Computed values

Al1 Fe1 La2 O6 (P4/mmm)
functional: SevenNet-0 (machine-learned potential)
bulk modulus: 177 GPa

N8 Si3 Zr3 (R3)
functional: MACE-MPA-0 (machine-learned potential)
bulk modulus: 128 GPa

La2FeAl3 (R-3m)
functional: PET-OMat-S (machine-learned potential)
bulk modulus: 71 GPa

Al1 As4 B1 In2 (P3m1)
functional: PET-OMat-S (machine-learned potential)
bulk modulus: 61 GPa

CsYMoWO8 (P3m1)
functional: CHGNet 0.3.0 (machine-learned potential)
bulk modulus: 14 GPa

Al1 C2 Cd1 Nb4 (P-6m2)
functional: MACE-MPA-0 (machine-learned potential)
bulk modulus: 140 GPa

LiPSe2 (C2/m)
functional: GGA-PBE
bulk modulus: 18 GPa

Ga2 In1 N3 (Imm2)
functional: PET-OMat-S (machine-learned potential)
bulk modulus: 147 GPa

WC-type niobium nitride, in the unit cell of WN
functional: GGA-PBE
bulk modulus: 388 GPa
observed: unstrained NbN (hexagonal epsilon-NbN, P63/mmc): bulk modulus = 373.3 GPa (ceramic, 300 K, ultrasonic interferometry)

Ge2 Mg3 N8 Si2 Sn1 (P1)
functional: PET-OMat-S (machine-learned potential)
bulk modulus: 139 GPa

Al4 As1 P3 (I-42m)
functional: r²SCAN
bulk modulus: 87 GPa

Ca1 O6 Sr1 Zr2 (P4/mmm)
functional: rigid-ion Morse (force field)
bulk modulus: 184 GPa

GaAlSe3 (R-3)
functional: GGA-PBEsol
bulk modulus: 76 GPa

simple cubic Bi (Pm-3m)
functional: GGA-PBEsol
bulk modulus: 54 GPa
observed: Bi (R-3m): bulk modulus = 31 GPa (polycrystal)

C5 Hf4 W1 (R-3m)
functional: MACE-MPA-0 (machine-learned potential)
bulk modulus: 312 GPa

cubic cesium tin iodide (Pm-3m)
functional: r²SCAN
bulk modulus: 18 GPa